In experiments on unstrained AlSb (F-43m), the highest zone-centre phonon is 319 cm⁻¹ (infrared reststrahlen reflectivity). Calculations on AlSb (+3% equibiaxial strain in (001)) with SCAN (remark: without LO-TO splitting) yield a highest phonon wavenumber at q = 0 (without LO–TO splitting) of 309 cm-1.